Calculated properties

crystal; space group; case; functional; remark; result; expt.
KTe; Pbam; -; B3LYP; -; calculated energy band gap 1.88 eV; -
CsRhS₂; R3̄m; -; PET-OMat-S (machine-learned potential); -; bulk modulus 60 GPa; -
ordered Si₀.₅Ge₀.₂₅Sn₀.₂₅; P2/m; +1.5% biaxial strain in the (010) plane; LDA; -; "strain energy E_s 4.500 meV/atom; mean in-plane stress σ_∥ (positive = tensile) 2.092 GPa"; -
Ru3Pt2Ag; Cm; +0.5% biaxial strain in the (001) plane; PET-OMAD-S (machine-learned potential); -; V/N 14.5 Å^3/atom; -
Ni₆CuGe; P6̄m2; +3% uniaxial strain along [1-100]; LDA; -; net magnetization 0.12 μB/atom; -
CuAg₅Sn₂; Pm; -1.5% uniaxial strain along [001]; r2SCAN; -; V/N 18.0 Å^3/atom; -
Zn₂AlPN₄; I4̄; -; RPA@r2SCAN; doubtful: it includes the strain energy of another functional's geometry; E_form -0.80 eV per atom; -
Sc₂ZrTiCo₄; P4/mmm; +3.6% biaxial strain in the (100) plane; PBEsol; -; net magnetization 0.24 μB/atom; -
ordered Cd₀.₂₅Zn₀.₇₅O; R3̄m; -2% biaxial strain in the (0001) plane; r2SCAN; -; "strong optical absorption onset E_onset at 10 μm⁻¹ 3.015 eV; optical reflectivity at a wavelength of 589 nm 17.34 %; index of refraction n for 589 nm light 2.426; extinction coefficient κ (λ = 589 nm) 0.045; index of refraction n for 193 nm light 2.114; extinction coefficient κ (λ = 193 nm) 0.831"; -
Mg5Ni6Al; Immm; on the lattice of Mg5Pt6Al; MACE-MPA-0 (machine-learned potential); -; bulk modulus 45 GPa; -
ZrTi4Te10; P-3m1; -; r2SCAN-L; doubtful: it includes the strain energy of another functional's geometry; E_form -0.83 eV per atom; -
NaSbTe₂; P1; P1 order with 58% unlike pairs; LAK; doubtful: it includes the strain energy of another functional's geometry; E_form -0.46 eV per atom; -
Li₃NiO₂; P4₂/mnm; -; N12-SX; -; calculated energy band gap 3.52 eV; -
Hf₃AlP; Cmcm; -; PBEsol; -; "electronic density of states near the Fermi level (within about 0.2 eV) 0.674 states/eV per atom; G_H 54.03 GPa; Young's modulus (Voigt–Reuss–Hill average) 141.9 GPa; polycrystalline Poisson's ratio ν (Hill average) 0.313; aggregate compressional wave velocity V_P 4.407 km/s; shear sound speed (polycrystalline) 2.300 km/s"; -
cubic perovskite LaCuO₃; -; -; WC; -; electronic density of states near the Fermi level (within about 0.2 eV) 0.225 states/eV per atom; -
Ca2Ti2SnO8; C2/m; +1.5% uniaxial strain along [001]; HSE06; -; "lattice constant a 11.24 Å; b 6.049 Å; unit-cell parameter c 5.309 Å; ρ 4.178 g cm⁻³; mean nearest-neighbour distance 2.012 Å; shortest Ti nearest-neighbour distance 1.884 Å"; -
YbRuO₃; Pnma; -; r2SCAN; -; "lattice constant a 5.715 Å; b 7.583 Å; unit-cell parameter c 5.193 Å; ρ 9.508 g cm⁻³; mean nearest-neighbour distance 2.068 Å"; -
Rb₃SbF₆; R3; -1% biaxial strain in the (0001) plane; HSE06; -; V/N 21.3 Å^3/atom; -
YInCl₆; C2/c; -; vdW-DF-cx; doubtful; directionally averaged hole effective mass (harmonic mean) 1.944 m_e; -
C₄H₈N₁₀O₈; P1̄; -; PET-OMat-S+D3(BJ) (machine-learned potential); "doubtful: it relaxed to a cell whose proportions differ from the given one's by over 8%; without LO-TO splitting"; highest phonon wavenumber at q = 0 (without LO–TO splitting) 3288 cm^-1; -
Mo₃NP; Cmcm; -; r2SCAN; -; electronic density of states near the Fermi level (within about 0.2 eV) 0.742 states/eV per atom; -
Sc5MnPd4; P4/mmm; -; HISS; -; net magnetization 0.39 μB/atom; -
Hf₂S₂SeTe; Cm; Cm order with 50% unlike pairs; PBEsol; doubtful: it includes the strain energy of another functional's geometry; energy difference ΔE with respect to the Pm arrangement having 60% dissimilar-atom pairs -12.28 meV/atom; -
Ti₈Co₃Cu₅; P4mm; -; mBEEF; doubtful: it includes the strain energy of another functional's geometry; E_form -0.17 eV per atom; -
W₂MoSe₆; P6̄m2; -0.75% biaxial strain in the (0001) plane; HSE06+D3; -; "calculated E_g (direct) 1.885 eV; strain energy E_s 1.871 meV/atom; mean in-plane stress σ_∥ (positive = tensile) -1.846 GPa"; -
Sc₂RuCu; Fm3̄m; -; vdW-DF3-opt1; -; bulk modulus 130 GPa; -
C9H8BrNO; P-1; at 6 GPa; optB88-vdW; -; calculated energy band gap 2.61 eV; -
Zn₈SeS₃Te₄; C2; -; PBEsol; -; E_form -0.56 eV per atom; -
pyrite-type SiP₂; Pa3̄; -; HSEsol; -; calculated energy band gap 0.00 eV; SiP2 (Pnma): optical gap 2.06 eV (5.5 K, A-exciton photoluminescence)
NaIn₃P₂Te₂; P4̄m2; -; N12; -; E_form -0.30 eV per atom; -
KRbSe₂O₈F₂; P1; -3% biaxial strain in the (010) plane; HSE06; -; V/N 17.2 Å^3/atom; -
Pt₃Nb₂S₈; P3̄m1; -; PET-MAD-S 1.6+D3(BJ) (machine-learned potential); -; V/N 23.6 Å^3/atom; -